Calculated properties

| Crystal | Symmetry | Case | experiment | Theory | Result |
|---|---|---|---|---|---|
| tetragonal Hg$_{3}$Se$_{2}$Br$_{2}$ | P$\bar{4}$m2, tetragonal | - | - | r²SCAN+rVV10 | formation energy per atom -0.3 eV/atom |
| Na2PtS2 | Cmc21 | - | - | r2SCAN | total magnetic moment per atom 0.0 μ_B/atom |
| 2H-LiNbS$_{2}$ | - | carriers: both | - | HSE06 with spin-orbit coupling where it matters | conduction-band effective mass 0.56 m₀ |
| hexagonal tungsten trioxide | P6$_{3}$cm, hexagonal | - | WO3 (P21/c): volume = 13.24 Å³/atom (diffraction) | r2SCAN | average volume per atom 15 A^3/atom |